When Mn2Fe3PdNi4 [P4mm] is calculated with DFT-PBE, the DOS near EF (about ±0.2 eV) is 0.782 states/eV per atom, the spin polarization ratio near the Fermi energy is -50.89 % and the largest local spin magnetic moment μ_spin is 3.525 μB.
We ran DFT-PBEsol on CdSnGe2O7 [#5] (+1% uniaxial strain parallel to [100]) and found that its conduction-band effective mass is 0.24 m_0.
We ran DFT (LDA) on Zn5S2SeTe2 [#21] and found that its hole eff. mass (directional harmonic avg.) is 0.246 m_0.
We ran DFT-PBEsol on magnesium zinc selenide (Mg6ZnSe7) [#166] and found that its cell volume per atom is 20.0 Å³/atom.
We ran PET-OMAD-S (machine-learned potential) on InGaAs2N4 [#156] and found that its ΔEf is 0.36 eV/atom.
When Na2Mn2PAs [P4mm] (spins alternating (100) planes) is calculated with DFT-PBEsol, the crystal density is 4.008 g/cm3 and the mean nearest-neighbour (NN) spacing is 2.593 Å.
We ran DFT (r2SCAN) on niobium arsenide (NbAs) [#109] (remark: without LO-TO splitting) and found that its highest Γ-point phonon frequency is 268 cm⁻¹. In the lab, it shows a highest zone-centre phonon of 268 cm⁻¹ (at room temperature, by Raman spectroscopy, on a single crystal).
We ran rVV10 on ruthenium nickel silicide (RuNiSi4) [#166] (external pressure of 2 GPa) and found that its DOS near EF (about ±0.2 eV) is 0.342 states/eV per atom.